When cubic Ta2LiCsO6 in Fm-3m is calculated with SevenNet-l3i5 (machine-learned potential), the average volume per atom is 13.3 Å^3/atom.
When monoclinic Ga4ZnHgS8 in C2 is calculated with PET-OMAD-S (machine-learned potential), the formation energy is -0.66 eV/atom.
When trigonal GaInSb2 in P3m1 (+2% biaxial strain in the (0001) plane) is calculated with GGA-PBEsol (remark: without LO-TO splitting), the top zone-centre optical mode is 200 cm-1.
We ran r²SCAN on tetragonal SnRh2Ir in I4/mmm (+1.2% uniaxial strain along [001]) and found that its unit cell dimension a is 3.970 Å, its c is 7.787 Å, its density is 13.98 g/cm³, its mean nearest-neighbour (NN) spacing is 2.780 Å, its distance from rhodium to the closest atom in its first coordination shell is 2.780 Å and its longest Rh–neighbour distance in the first coordination sphere is 2.808 Å.
We ran GGA-PBEsol on Hf5Co4Ni in P4/mmm and found that its net spin moment is 0.00 Bohr magnetons per atom.
We ran GGA-PBE on trigonal BAlN2 in P3m1 and found that its average volume per atom is 8.3 Å^3/atom.
We ran GGA-PBEsol on orthorhombic Mo3WNb in Fmm2 and found that its longest Mo–neighbour distance in the first coordination sphere is 3.200 Å.
When trigonal Ta4CN in P31m is calculated with PET-MAD-S 1.6 (machine-learned potential), the formation energy is -0.88 eV/atom.
When a sheet of SnGeSb4Te8 (-1% uniaxial strain along a shortest lattice vector) is calculated with rev-vdW-DF2, the harmonic average of the effective mass of holes over crystal directions is 0.405 m₀.
When argutite (germanium oxide) (at 12 GPa) is calculated with GGA-PBEsol, the static dielectric constant is 12.4. In the lab, GeO2 (P42/mnm) at ambient pressure shows a static permittivity of 14.5 (single crystal, in the basal plane, infrared reflectance).
We ran GGA-PBEsol on rock-salt germanium monoselenide and found that its formation energy is -0.30 eV/atom. When GeSe (Pnma) is measured, the formation enthalpy is -50.3 kJ/mol (298.15 K).
When CuPt-ordered AlGaAs2 is calculated with GW (G0W0 from PBE), the calculated E_gap is 1.48 eV.
We ran revPBE on rock-salt lanthanum arsenide in Fm-3m (remark: without LO-TO splitting) and found that its top zone-centre optical mode is 119 cm-1.
We ran SCAN on tetragonal Sn2CaBaO6 in P4mm (remark: doubtful) and found that its harmonic average of the effective mass of holes over crystal directions is 1.545 m₀.
When hexagonal Ge3Si3N8 in P-6 (-1.6% biaxial strain in the (0001) plane) is calculated with GGA-PBEsol, the calculated minimum direct band gap is 3.413 eV.
We ran GGA-PBE on monoclinic SnHfSr2O6 in C2/m and found that its average volume per atom is 13.8 Å^3/atom.